DFT results

| formula | space group | observed | method | remark | volume [Å³/atom] |
|---|---|---|---|---|---|
| Sr2Pt8SbP11 | P1 | - | DFT-PBEsol | - | 17.7 |
| CuAg3Cd2I8 | C2 | - | hybrid DFT (HSE06) | - | 38.4 |
| ScAlCl6 | R3 | - | rev-vdW-DF2 | - | 23.7 |
| TaPd2Cu | I4/mmm | - | rev-vdW-DF2 | - | 14.7 |
| Co5PtAl8 | P2/m | - | DFT-PBEsol | - | 13.0 |
| Rb4CdP2 | R-3m | - | PBEsol+D3(BJ) | - | 36.7 |
| Mn3IrSi | P213 | - | DFT (r2SCAN) | doubtful | 14.4 |
| LaGa3 | C2/m | - | DFT (r2SCAN) | - | 21.5 |
| Mg4Sc3TiRh4Pt4 | P-42m | - | PET-OMAD-S (machine-learned potential) | - | 15.5 |
| MnBe3Se4 | P-43m | - | hybrid DFT (HSE06) | not the ground state | 19.2 |
| Mg3Ge2 | P4/mbm | - | PET-OMAD-S (machine-learned potential) | - | 19.8 |
| Sn3CdTe4 | Cmmm | - | DFT (r2SCAN) | - | 31.2 |
| HgZn3S3Te | P3m1 | - | Stillinger-Weber (force field) | - | 23.4 |
| ZrAuZn2 | Fm-3m | - | r²SCAN+SOC | - | 16.4 |
| SiGeN4 | P21/c | - | hybrid DFT (HSE06) | - | 7.8 |
| VFe2Zn3 | P4/mmm | - | DFT (r2SCAN) | - | 12.8 |
| Y2PtIn | P4/mmm | - | DFT (r2SCAN) | - | 23.9 |
| Ag3Sn | P63/mmc | Ag3Sn (Pmmn): volume 18.49 Å³/atom (diffraction) | DFT (r2SCAN) | - | 18.9 |
| La2RhPtP2 | P-6m2 | - | r²SCAN+D3(BJ) | - | 20.6 |
| LaScNi2Ga2 | P-3m1 | - | DFT (r2SCAN) | - | 18.4 |
| SnGeSi14C4 | Pm | - | DFT (r2SCAN) | - | 16.8 |
| Zn4TeSSe2 | Pm | - | WC | - | 22.8 |
| HfSn2PtSe8 | Cm | - | PET-OMAD-S+D3(BJ) (machine-learned potential) | - | 22.4 |
| Hf3NiO | Cmcm | - | DFT-PBEsol | - | 15.1 |